MN12-L gives BeRbSb (#187) an electron effective mass of 0.28 m0.
PET-MAD-S 1.6 (machine-learned potential) gives Cd₅Se₂Te₃ (#160) (remark: without LO-TO splitting) a maximum zone-center phonon frequency (no LO-TO splitting) of 185 cm⁻¹.
DFT-PBEsol predicts that TiMg₂O₄ (#164) (+3% shear strain between [1-100] and [0001]) has a lowest optical phonon frequency at Γ (imaginary shown as negative) of 90.13 cm⁻¹, a one-third of the trace of the high-frequency dielectric tensor of 3.515 and a directionally averaged long-wavelength refractive index of 1.875. In experiments on unstrained TiMg2O4 (cubic, Fd-3m), the refractive index is 1.959 (at 589 nm).
DFT-r2SCAN gives RhNb (#123) (-0.8% biaxial strain in the (100) plane) a density of states N(E) averaged over approximately E_F ± 0.2 eV of 0.782 states/eV per atom, an avg. Fermi velocity v_F of 6.289 10⁵ m/s, an energy relative to the unstrained structure of 2.610 meV atom⁻¹ and a ⟨σ_∥⟩ (tension positive) of -3.325 GPa.
AM05 predicts that B3Al2As4Sb (R3m) (remark: doubtful: the gap is so narrow that the bands may be inverted) has an electron effective mass of 0.24 m0.
vdW-DF2 predicts that La4Ga2N (I4/mmm) (remark: doubtful: it relaxed to a cell whose proportions differ from the given one's by over 8%) has an average volume per atom of 30.3 Å3/atom.
optB88-vdW predicts that Li2Ga2Se3Te (C2) (+1% biaxial strain in the (010) plane) has a calculated VBM–CBM gap of 1.90 eV.
DFT-r2SCAN predicts that Al₂GaP₂Sb (#44) (on the lattice of GaAl2P2As) has a nearest-neighbor distance averaged over all atoms of 2.365 angstrom and a mean bond length between the Sb site and its 4 nearest neighbours of 2.531 angstrom.
DFT-HSE06 gives RbCuSe (P-6m2) (on the lattice of KCuSe) a calculated VBM–CBM gap of 1.47 eV.
DFT-r2SCAN gives MoTiGe₂Si₂ (#5) a bulk resistivity at room temperature of 53.1 μΩ·cm.
DFT-r2SCAN predicts that Ga₃InSb₄ (#160) has a mass per unit volume of 5.534 g/cm3, a nearest-neighbor distance averaged over all atoms of 2.673 angstrom, a unit-cell parameter a of 4.413 angstrom, a c of 43.29 angstrom and a mean bond length between the Sb site and its 4 nearest neighbours of 2.705 angstrom.
DFT (LDA) gives TiTa2Nb2 (C2/m) an E_f of 0.01 eV per atom.
optB88-vdW gives Zn2SeS (R3m) (remark: doubtful: it includes the strain energy of another functional's geometry) an E_f of -0.41 eV per atom.
rVV10 gives Sn₃Zr₂S₄Se₆ (#156) a harmonic mean of the directional hole effective masses of 0.296 m0, an arithmetic mean of the Voigt and Reuss shear moduli of 19.58 GPa, a Hill Young's modulus E_H of 49.65 GPa, a single-crystal elastic constant C11 of 107.2 GPa and a single-crystal elastic constant C12 of 28.04 GPa.
PET-OMat-S (machine-learned potential) gives ZnMg₃Se₂Te₂ (#160) (remark: without LO-TO splitting) a maximum zone-center phonon frequency (no LO-TO splitting) of 302 cm⁻¹.
DFT (LDA) predicts that YBrCl₂ (#1) (remark: without LO-TO splitting) has a maximum zone-center phonon frequency (no LO-TO splitting) of 280 cm⁻¹.
SevenNet-0 (machine-learned potential) gives InZnV₄N₂ (#187) a single-crystal elastic constant C44 of 35.52 GPa, a ν (Hill average) of 0.379, a longitudinal sound velocity v_l (polycrystalline) of 4.955 km/s, a v_t (polycrystal) of 2.190 km/s and a Debye temperature Θ_D from the average sound velocity of 316.8 K.
r²SCAN+D3(BJ) gives SnHf₂S₃Se₃ (#156) (+3% biaxial strain in the (0001) plane) an average volume per atom of 25.0 Å3/atom.
DFT (LDA) gives WSnS₂Se₂ (#187) a calculated VBM–CBM gap of 0.00 eV.
DFT-r2SCAN gives B₄PAsSb₂ (#38) (remark: without LO-TO splitting) a maximum zone-center phonon frequency (no LO-TO splitting) of 702 cm⁻¹.
DFT-PBEsol gives HgAs₂O₆ (#162) an average volume per atom of 11.6 Å3/atom. When it is measured, the volume is 11.28 Å³/atom (293 K, diffraction).
DFT-PBEsol gives Mg3PdZn2 (P4/mmm) an average volume per atom of 16.6 Å3/atom.
DFT-r2SCAN predicts that Ti₃WSi₃Ge (#6) has a calculated VBM–CBM gap of 0.00 eV.
DFT (LDA) predicts that NiNb (#11) has a density of states N(E) averaged over approximately E_F ± 0.2 eV of 1.048 states/eV per atom and an avg. Fermi velocity v_F of 3.207 10⁵ m/s.
PET-OMat-S (machine-learned potential) predicts that Ag₂PtPd₃S₆ (#164) (at 16 GPa) (remark: without LO-TO splitting) has a maximum zone-center phonon frequency (no LO-TO splitting) of 376 cm⁻¹.
DFT-HSE06 gives NiRh₂ScB (#123) an average volume per atom of 12.9 Å3/atom.
DFT-r2SCAN predicts that WTiC (#109) has a mass per unit volume of 10.80 g/cm3, a nearest-neighbor distance averaged over all atoms of 2.064 angstrom, a unit-cell parameter a of 6.260 angstrom, a c of 7.649 angstrom and a mean bond length between the W site and its 3 nearest neighbours of 2.122 angstrom.
DFT-HSE06 predicts that HgAg₂SiSe₃Te (#8) (+0.75% biaxial strain in the (001) plane) has an average volume per atom of 27.5 Å3/atom.
rVV10 gives NbHfZr₂Se₈ (#12) (+2% biaxial strain in the (100) plane, other dimensions held) a lowest optical phonon frequency at Γ (imaginary shown as negative) of 51.16 cm⁻¹.
DFT-r2SCAN gives GaZn₂V (#123) a basal-plane ρλ of 17.27 10⁻¹⁶ Ω m² and an out-of-plane (c-axis) ρλ product of 17.74 10⁻¹⁶ Ω m².
DFT-PBEsol predicts that RbLi2BiBrCl5 (P1) has an average volume per atom of 29.9 Å3/atom.
PET-OMAD-S (machine-learned potential) predicts that Ru₂WNbTa₂ (#65) (+3% uniaxial strain along [001]) has a lowest optical phonon frequency at Γ (imaginary shown as negative) of 102.0 cm⁻¹.